Crystal & Space group & Case & Theory & B$_0$ [GPa] & lab value \\
\hline
cubic MnSTe & F-43m, no. 216 & - & PBEsol & 72 & - \\
triclinic Ir$_4$Pt$_6$Ni$_2$CuAu$_3$ & P1, no. 1 & - & MACE-MPA-0 (machine-learned potential) & 224 & - \\
orthorhombic Zn$_2$SnPbAs$_2$Sb$_2$ & Ama2, no. 40 & - & PET-OMAD-S (machine-learned potential) & 48 & - \\
trigonal Zr$_3$TiC$_2$In$_2$ & P3m1, no. 156 & - & r²SCAN & 127 & - \\
B1 YS & - & - & PBEsol & 104 & bulk modulus = 93 GPa (powder, high-pressure energy-dispersive XRD) \\
trigonal RbAgRuCl$_6$ & P312, no. 149 & - & MACE-MPA-0 (machine-learned potential) & 11 & - \\
V5MoFe4 & P4/mmm & - & PET-OMat-S (machine-learned potential) & 198 & - \\
trigonal Ru$_5$Co$_7$ & P3m1, no. 156 & - & PET-OMat-S (machine-learned potential) & 217 & - \\
monoclinic CoNiCu$_3$Al$_5$ & Cm, no. 8 & - & PET-OMat-S (machine-learned potential) & 127 & - \\
monoclinic Mg$_2$CdAuZn$_4$ & Pm, no. 6 & - & PET-MAD-S 1.6 (machine-learned potential) & 74 & - \\
tetragonal Ba$_2$ZrO$_2$Se$_2$ & I4/mmm, no. 139 & - & PBEsol & 73 & - \\
monoclinic LiNaBi$_2$Se$_4$ & P2/m, no. 10 & - & PET-OMat-S (machine-learned potential) & 35 & - \\
orthorhombic Ba$_3$Ga$_2$Ge$_2$ & Immm, no. 71 & - & MACE-MPA-0 (machine-learned potential) & 34 & - \\
tetragonal Zr$_4$NbN$_4$ & I4/m, no. 87 & constrained to the Ti$_4$NbN$_4$ lattice & MACE-MPA-0 (machine-learned potential) & 503 & - \\
Ag5SbO4Se & P4/nmm & - & MACE-MPA-0 (machine-learned potential) & 44 & - \\
BaNiPb3 & I4mm & - & r²SCAN & 52 & - \\
rhombohedral Sr$_2$IrGe & R3m, no. 160 & - & MACE-MPA-0 (machine-learned potential) & 29 & - \\
cubic AgCr$_4$MnSe$_8$ & F-43m, no. 216 & - & PET-OMat-S (machine-learned potential) & 68 & - \\
tetragonal Ti$_2$MoNi & P4/mmm, no. 123 & - & EAM (force field) & 139 & - \\
orthorhombic InGaS$_2$Se & Cmc2$_1$, no. 36 & - & MACE-MPA-0+D3(BJ) (machine-learned potential) & 41 & - \\
tetragonal Nb$_3$Mo$_2$Al & P4/mmm, no. 123 & - & r²SCAN & 192 & - \\
MgCdSTe & R3m & - & r²SCAN & 47 & - \\
hexagonal La$_3$RuGa$_2$Zn$_3$ & P-62m, no. 189 & - & PBEsol & 63 & - \\
CdZnPbSe4 & I-4 & - & PET-OMat-S (machine-learned potential) & 25 & - \\